formula	symmetry	system	theory	mean atomic volume [A^3/atom]	measured
CClN	Pmmn	1.5 GPa	PBEsol+D3(BJ)	17	CClN (Pmmn) at ambient pressure: volume 21.63 Å³/atom (diffraction)
Zr₄PtCu	I422	under biaxial strain of +1% in the (100) plane	PBEsol	19	-
WMo₂Si₂C₅	P3m1	-	r2SCAN	12	-
CoRu₂Ni	P4/mmm	-	PBEsol	12	-
Li₇TaO₆	R3	under biaxial strain of -0.5% in the (101̄0) plane	r2SCAN	9	-
MnPd₈	I4/mmm	under biaxial strain of -0.5% in the (110) plane	HSE06	15	-
MnIr₈	I4/mmm	-	r2SCAN	14	-
Sn₂BiPSe₅	Cmc2₁	-	PET-OMAD-S (machine-learned potential)	27	-
Ca₃NbAu₄	P4/mmm	-	HSE06	22	-
BaMgIn₃	I4̄m2	[100] axis strained uniaxially by +0.75%	SevenNet-0 (machine-learned potential)	31	-
HgScAu	P6̄2m	-	r2SCAN	20	-
Zn₂Ni₁₂CuAg	Cmmm	-	r2SCAN	11	-
C₂N₂Te₃	Pnma	-	HSE06+D3(BJ)	24	-
C₂H₇ClN₄O₄S	P1̄	-	r2SCAN+D3(BJ)	10	volume 11.04 Å³/atom (295 K, diffraction)
germanium(IV) oxide (GeO₂)	C2/m	[001] axis strained uniaxially by +1%	rigid-ion Morse (force field)	24	unstrained GeO2 (P42/mnm): volume 9.26 Å³/atom (diffraction)
MgTi₂Ga	I4̄m2	-	MACE-MPA-0 (machine-learned potential)	17	-
SrCa₂YTe₄	P2/m	-	BEEF-vdW	33	-
ε-Cu₃Sn	Pmmn	-	MACE-MPA-0 (machine-learned potential)	14	volume 14.05 Å³/atom (diffraction)
In₃GaAl₂N₆	Pm	Pm ordering, 50% unlike pairs	PBEsol	13	-
bismuth orthoniobate (BiNbO₄)	P2/c	-	r2SCAN	13	BiNbO4 (P-1): volume 13.55 Å³/atom (diffraction)
Sc₅As₄Se	I4/m	-	PET-OMAD-S (machine-learned potential)	20	-
VNi5	Cmmm	-1.5% uniaxial strain along [001]	r2SCAN	11	-
ZrTiCrC	P6̄m2	-	PBEsol	14	-
Cd₃BeS₂Te₂	Pm	under biaxial strain of -1.5% in the (001) plane	PET-OMat-S (machine-learned potential)	27	-
Mg₄La₄Li₃CdIn₄	P4̄3m	-	GAM	26	-
Ba₂TaPbO₆	P4/mmm	-	PBEsol	15	-
ordered ZrCuSi₀.₇₅Ge₀.₂₅	Pm	-	r2SCAN+rVV10	15	-
Sn3SSe5	Cm	-	r2SCAN+rVV10	26	-
dimagnesium tricarbide (Mg₂C₃)	C2/m	-	LDA	11	-
Cu2Ni	P-3m1	-	r2SCAN	11	-
V₃In	P4/mmm	-	vdW-DF2	16	-
Ba₆Se₄S	C2/m	under biaxial strain of +1% in the (100) plane	r2SCAN	40	-